First-principles data

* trigonal Ga$_{4}$TeSe$_{3}$ (space group P3m1, No. 156): SevenNet-l3i5+D3(BJ) (machine-learned potential) single-crystal elastic constant C44 6.03 GPa, Poisson's ratio (Voigt–Reuss–Hill average) 0.324
* rhombohedral In$_{3}$AlP$_{4}$ (space group R3m, No. 160), biaxially strained by +1% in the (0001) plane: PBE+D4 computed minimum direct band gap 1.017 eV [expt.: In3AlP4 (alloy, P63mc): band gap = 2.05 eV (nanostructure, 300 K, cathodoluminescence)]
* orthorhombic Cu$_{2}$Te (space group Imm2, No. 44): SevenNet-l3i5 (machine-learned potential) energy per atom referenced to the Fm$\bar{3}$m structure 9.73 meV atom⁻¹
* spinel CuCo$_{2}$S$_{4}$: r²SCAN (remark: without LO-TO splitting) highest optical phonon frequency at Γ 411 cm-1
* rhombohedral InGaAsSb (space group R3m, No. 160): PET-OMat-S (machine-learned potential) (remark: without LO-TO splitting) highest optical phonon frequency at Γ 229 cm-1
* monoclinic SnGe$_{4}$SiN$_{8}$ (space group Pm, No. 6), -2.4% strain along the [100] axis, no transverse cell relaxation: PBEsol mean distance to the closest neighbouring atom 1.814 angstrom, shortest center-to-vertex distance in the Ge coordination polyhedron 1.800 angstrom, maximum distance from Ge to its first-shell neighbors 1.887 angstrom
* orthorhombic AgCu$_{3}$O$_{2}$ (space group Cmce, No. 64), biaxially strained by +2% in the (001) plane: PBE computed electronic band gap 0.59 eV
* TaNb7N8 (space group Pmm2): CHGNet 0.3.0 (machine-learned potential) volume per atom 10.8 A^3/atom
* LaSc2S4I (space group P4/mmm): PBEsol ΔH$_{f}$ -1.81 eV/atom
* tetragonal GeZrO$_{4}$ (space group P$\bar{4}$m2, No. 115), at 4 GPa: LDA computed minimum direct band gap 1.124 eV
* Sr2HfRuO6 (space group P4/mmm): MACE-MPA-0 (machine-learned potential) ΔH$_{f}$ -2.71 eV/atom
* trigonal In$_{2}$GaAlN$_{4}$ (space group P3m1, No. 156): PET-OMat-S (machine-learned potential) ΔH$_{f}$ -0.38 eV/atom